## Al2Ca3As4 in C2/c
r²SCAN+rVV10 results
atomic volume: 23.9 Å3/atom

## Zr3Te4S2 in P3m1
r2SCAN results
atomic volume: 29.7 Å3/atom

## ZrNb2H6 in Immm
r²SCAN+rVV10 results
atomic volume: 8.2 Å3/atom

## sulvanite NbCu3Te4
r2SCAN results
atomic volume: 26.5 Å3/atom

## BiNbO4 in P-1
r2SCAN results
atomic volume: 13.8 Å3/atom
experiment: volume = 13.55 Å³/atom (diffraction)

## 1T-HfSe2 in P-3m1
r2SCAN results
atomic volume: 26.4 Å3/atom

## Zn2SnGeN4 in Pmn21
r2SCAN results
atomic volume: 12.3 Å3/atom

## CaNb2O6 in Pbcn
PBEsol results
atomic volume: 12.4 Å3/atom
experiment: volume = 12.41 Å³/atom (diffraction)

## B3 BeSe
r2SCAN results
atomic volume: 17.2 Å3/atom

## InZnAgSe3 in C2221
r²SCAN+rVV10 results
atomic volume: 25.7 Å3/atom

## Sn3Zr5 in P63/mcm
PBEsol results
atomic volume: 22.1 Å3/atom

## Ti5Bi4Sr2O18 in Aea2
HSE06 results
atomic volume: 12.7 Å3/atom